When Ca3Ag3PAs2 in P-6 (-2.4% biaxial strain parallel to (0001)) is calculated with r2SCAN+D3(BJ)-ATM, the E_strained − E_unstrained is 10.36 meV/atom and the mean in-plane stress σ_∥ (positive = tensile) is -3.494 GPa.
We ran optB88-vdW on bcc Fe in Im-3m and found that its average volume per atom is 11.3 Å³ per atom. Measurements on it find a volume of 11.77 Å³/atom (300 K, diffraction).
When AgIn in P-6m2 is calculated with r2SCAN+rVV10, the average volume per atom is 20.2 Å³ per atom.
We ran rev-vdW-DF2 on WMoO6 in Pm (-2% biaxial strain parallel to (001)) (remark: doubtful) and found that its average electron effective mass is 0.54 m_e.
We ran HSE06@PBE on BaSnP2O8 in C2/m (+0.8% uniaxial strain along [001]) and found that its calculated bandgap is 5.85 eV. Measurements on unstrained BaSnP2O8 (C2/m) find an optical gap of 3.65 eV (UV absorption edge, UV-Vis absorption).
We ran PBE+D3(BJ) on VSSe in P3m1 (+0.8% biaxial strain parallel to (0001)) and found that its average volume per atom is 17.5 Å³ per atom.
We ran DFT-PBEsol on In4AlAs2Sb3 in R3m and found that its calculated density is 5.382 g/cc, its average nearest-neighbour interatomic distance is 2.678 Å, its lattice parameter a is 4.437 Å, its unit cell dimension c is 54.37 Å and its average nearest-neighbor distance at the 4-coordinate Al site is 2.685 Å.
When delafossite CuAlO2 in R-3m (-0.8% biaxial strain parallel to (0001)) is calculated with DFT-PBEsol, the E_strained − E_unstrained is 1.568 meV/atom and the mean in-plane stress σ_∥ (positive = tensile) is -2.866 GPa.
We ran rev-vdW-DF2 on Pb2SnO3 in P21/m and found that its average volume per atom is 19.7 Å³ per atom.
When Ti6SeS5 in P-6m2 (+1.5% biaxial strain parallel to (0001)) is calculated with DFT-PBEsol, the density of states within about 0.4 eV of the Fermi energy is 0.636 states/eV per atom, the E_strained − E_unstrained is 4.583 meV/atom and the mean in-plane stress σ_∥ (positive = tensile) is 3.382 GPa.
We ran MACE-MPA-0 (machine-learned potential) on HfCr3N4 in Cmmm and found that its isotropic shear modulus μ (Hill approximation) is 78.15 GPa, its Young's modulus (Voigt–Reuss–Hill average) is 208.4 GPa, its polycrystalline Poisson's ratio ν (Hill average) is 0.334, its polycrystalline longitudinal sound velocity is 6.064 km s⁻¹, its speed of sound (shear waves, polycrystal) is 3.030 km s⁻¹ and its elastic-constant Debye temperature T_D is 477.5 K.
We ran DFT-PBEsol on PtPd3SiGe3 in Pm and found that its density of states within about 0.2 eV of the Fermi energy is 0.266 states/eV per atom.
We ran MACE-MPA-0 (machine-learned potential) on HfPtS2Se2 in Imm2 and found that its minimum optical phonon frequency ω_min at the Γ point (imaginary modes negative) is 38.00 1/cm.
When InAlO3 in R3m (uniaxially strained by +0.8% along [0001]) is calculated with DFT-PBE, the minimum optical phonon frequency ω_min at the Γ point (imaginary modes negative) is 175.2 1/cm.
We ran revTPSS on HfMoN2 in P4/mmm and found that its calculated bandgap is 0.00 eV.
When NbAs in I41md (-1% biaxial strain parallel to (001)) is calculated with DFT-PBEsol, the lattice parameter a is 3.404 Å, the unit cell dimension c is 11.72 Å, the calculated density is 8.209 g/cc, the average nearest-neighbour interatomic distance is 2.595 Å, the shortest center-to-vertex distance in the As coordination polyhedron is 2.595 Å and the largest As–ligand distance in the first coordination shell is 2.596 Å. Experimentally, unstrained NbAs (I41md) has a = 3.45, c = 11.671 Å (single crystal, 295 K, single-crystal X-ray diffraction). Experimentally, unstrained NbAs (tetragonal, I41md) has a density of 7.93 g/cm³.